When monoclinic NiWO4 (spins ferromagnetic) is calculated with r2SCAN, the lattice constant a is 4.586 Å, the lattice constant b is 5.663 Å, the lattice constant c is 4.920 Å, the density is 7.967 g/cm³, the mean distance to the nearest neighbour is 1.883 Å and the β of the conventional cell is 90.06 °. Experimentally, NiWO4 (monoclinic wolframite, P2/c) has a = 4.599, c = 4.907 Å (diffraction, on the paper's own axes). When Ga4Al4N7As in Pm (+0.8% uniaxial strain along [100]) is calculated with PBE, the lattice constant a is 5.735 Å, the lattice constant b is 3.237 Å, the lattice constant c is 10.95 Å, the density is 4.639 g/cm³, the mean distance to the nearest neighbour is 1.962 Å and the shortest distance from N to its first shell of neighbours is 1.866 Å. We ran GFN1-xTB (tight binding) on Mo4SSe7 in P3m1 (remark: doubtful: it relaxed to a cell whose proportions differ from the given one's by over 8%) and found that its mean electron effective mass is 0.89 electron masses. When Ir2Ni2SiGe3 in Pm (at 8 GPa) is calculated with PBE (remark: doubtful: the k-mesh, or the interpolation on it, may be too coarse), the density of states within about 0.2 eV of the Fermi level is 0.370 states/eV per atom. When Sr2NbSnO6 in P4/mmm is calculated with r2SCAN, the density of states within about 0.2 eV of the Fermi level is 0.332 states/eV per atom. When TaMoCSi in R3m (-0.8% biaxial strain in the (0001) plane) is calculated with r2SCAN, the strain normal to the (0001) plane is 0.984 %. When CrNb3S6 in P6_322 (spins ferromagnetic) is calculated with LDA, the calculated band gap is 0.00 eV. When α-NiS is calculated with r2SCAN, the density of states within about 0.2 eV of the Fermi level is 0.642 states/eV per atom and the mean Fermi velocity is 3.511 10⁵ m/s. When ScTaO4 in I-4m2 is calculated with PBE (remark: without LO-TO splitting), the highest zone-center phonon frequency is 660 cm⁻¹. We ran LDA on LiBS2 in P3m1 (-2% uniaxial strain along [0001]) and found that its mean transverse strain is 0.283 %. When Mo2NiB in I-4 is calculated with PBE, the volume is 11.9 Å³ per atom. When CaPbZr2O6 in I-42m (on the lattice of SrPbZr2O6) is calculated with PBE, the calculated smallest direct gap is 3.313 eV. When Cr2Ga in I4/mmm is calculated with LDA, the density of states within about 0.2 eV of the Fermi level is 0.867 states/eV per atom and the mean Fermi velocity is 2.711 10⁵ m/s. When AlInGa4P4As2 in Cm (+1% biaxial strain in the (100) plane) is calculated with PBE+D4, the calculated band gap is 1.06 eV. We ran rVV10 on W3MoS8 in P-6m2 (on the lattice of W3MoSe8) and found that its mean distance to the nearest neighbour is 2.476 Å and its mean distance from the S site to its 3 nearest neighbours is 2.476 Å. When SnGeO4 in I-4m2 (-1.2% uniaxial strain along [001]) is calculated with r2SCAN, the lowest optical phonon at the zone centre (negative if imaginary) is 148.2 cm⁻¹. We ran LDA on Y6ScInN8 in C2/m (+1.8% shear strain between [001] and [010]) and found that its calculated band gap is 0.43 eV. When hexagonal close-packed Ir is calculated with GFN1-xTB (tight binding), the elastic Debye temperature is 246.3 K. In experiments on Ir (cubic, Fm-3m), the Debye temperature is 429.62 K (0 K, from elastic constants). When CuAlO2 in P4/mmm is calculated with LDA (VWN), the density of states within about 0.2 eV of the Fermi level is 0.251 states/eV per atom and the mean Fermi velocity is 1.817 10⁵ m/s. When GaN (+2% biaxial strain in the (0001) plane) is calculated with Tersoff (force field), the volume is 11.7 Å³ per atom. Experimentally, unstrained GaN (P63mc) has a volume of 11.52 Å³/atom (diffraction). When VMnB8 in P2/m is calculated with PET-OMat-S (machine-learned potential) (remark: without LO-TO splitting), the highest zone-center phonon frequency is 901 cm⁻¹. When MoSeTe in P-6m2 (+2.25% biaxial strain in the (0001) plane, other dimensions held) is calculated with PBEsol, the calculated smallest direct gap is 0.869 eV. When Zr2TiPdSi4 in Pm (+4.5% uniaxial strain along [001], other dimensions held) is calculated with optB86b-vdW, the calculated band gap is 0.00 eV. When SnGe3S4 in C2/m is calculated with PET-MAD-S 1.6 (machine-learned potential) (remark: without LO-TO splitting), the highest zone-center phonon frequency is 229 cm⁻¹. We ran GW (G0W0@PBE) on HfZr3O8 in P-42m (+2% biaxial strain in the (001) plane) and found that its calculated smallest direct gap is 5.321 eV. We ran PBE on WZr2SnS8 in C2/m and found that its volume is 23.6 Å³ per atom. We ran revPBE on a nanosheet of CrFeBr6 (remark: not the ground state) and found that its electron affinity is 5.90 eV. We ran BLYP+D3 on Ga4Sb3As in Cm (+1% biaxial strain in the (001) plane) and found that its energy relative to the unstrained cell is 1.595 meV/atom and its mean in-plane stress, positive in tension is 0.861 GPa. When CoNiSi4 in R-3m (+2% biaxial strain in the (0001) plane, other dimensions held) is calculated with PBEsol, the calculated band gap is 0.00 eV. We ran PET-OMat-S (machine-learned potential) on Sr2TiNbO6 in P4/mmm (-2% biaxial strain in the (001) plane) and found that its energy relative to the unstrained cell is 12.41 meV/atom and its mean in-plane stress, positive in tension is -8.028 GPa. When 27R-SiC (+1.6% uniaxial strain along [11-20], other dimensions held) is calculated with GFN1-xTB (tight binding), the mean electron effective mass is 0.58 electron masses. In the lab, unstrained SiC (alpha, wurtzite, P63mc) shows an electron mass of 0.6 m_e (300 K). We ran optB88-vdW on Ba2ZrTiO6 in P4/mmm (+1.5% uniaxial strain along [110]) (remark: doubtful) and found that its mean electron effective mass is 0.70 electron masses.